Simulation summary

| formula | symmetry | theory | volume [Å³ per atom] | lab value |
|---|---|---|---|---|
| Ba3Ag | Immm | r2SCAN | 49.1 | - |
| B2 CuBe | - | r2SCAN | 9.6 | volume = 9.82 Å³/atom (diffraction) |
| monoclinic F7 Mn1 Na3 | #8 | r2SCAN+U | 12.9 | - |
| rhombohedral K3 La3 S8 Zr1 | #166 | r2SCAN+rVV10 | 29.2 | - |
| tetragonal Ag1 Al2 Ba1 Sn1 | #107 | r2SCAN | 25.0 | - |
| hexagonal In4 Rh2 Y3 | #174 | r2SCAN | 22.4 | - |
| trigonal Br1 I7 Sc3 | #156 | r2SCAN+rVV10 | 35.3 | - |
| monoclinic As1 Ge1 Te3 | #11 | r2SCAN+rVV10 | 28.6 | - |
| tetragonal Ag1 Ga4 La2 Ni3 | #115 | r2SCAN | 18.2 | - |
| cubic Co1 Cu1 Ge1 Ir1 | #216 | r2SCAN | 12.7 | - |
| monoclinic Ge1 Na1 O5 W1 | #15 | r2SCAN+U | 12.7 | - |
| FeNi4Cu2 | C2/m | r2SCAN | 10.9 | - |